formula, space group, system, method, remark, result, expt.
In3GaP4, R3m, -, PBEsol+D3, -, calculated widest gap near the Fermi level 0.528 eV; calculated gap between filled and empty levels 0.528 eV, "In0.75Ga0.25P (P63mc): band gap 1.6 eV (nanostructure, 10 K, photoluminescence assigned to band-to-band emission)"
ordered Mg0.75Zn0.25O(100), #44, slab thickness = 3.5 Å, vdW-DF-C09, -, calculated smallest direct gap 2.565 eV, -
BaSrPdAg, #216, -, PBEsol, -, formation energy -0.33 eV/atom, -
Cd3ZnS4, P3m1, "Mn substituting for Zn (site 1 of 2), 1 in 6", r2SCAN, -, net spin moment of the cell 5 μB; largest spin moment on one atom 4.412 μB, -
CeCu2Si2, I4/mmm, -, HSE06, "doubtful: the average over energy may be far from the value at the Fermi level itself, and can even change the other way", density of states within about 0.2 eV of the Fermi level 0.607 states/eV per atom, -
tetragonal diiron boride, #140, -, r2SCAN, -, density of states within about 0.4 eV of the Fermi level 0.467 states/eV per atom; spin polarisation near the Fermi level -46.13 %; largest spin moment on one atom 2.445 μB, "ordered moment 1.9 μB (tetragonal CuAl2-type, for Fe)"
Mn2Fe5Co(100), #107, slab thickness = 5.9 Å, HSE06, doubtful, work function 4.62 eV, -
Cs3IrH6, Fm-3m, "(110) surface, 6.3 Å film", HISS+SOC, -, calculated smallest direct gap 2.429 eV, -
Ta2AgAl3, P63/mmc, -, SevenNet-0 (machine-learned potential), -, formation energy -0.17 eV/atom, -
TiMo3Te8, #25, "I(Te) (site 3 of 4), site fraction 1/16", HSE06, -, density of states within about 0.4 eV of the Fermi level 0.202 states/eV per atom, -
monoclinic wolframite scandium niobate, -, "Ru(Sc), site fraction 1/4", r²SCAN+D3(BJ), -, substitution energy 8.08 eV, -
VPt6Pd, #123, "Vac(Pt)^0 (next to 8 Pt and 4 V), 32-atom cell, μ_i = μ_i(pure element)", r²SCAN+rVV10, doubtful: it includes the strain energy of another functional's geometry, formation energy 1.39 eV, -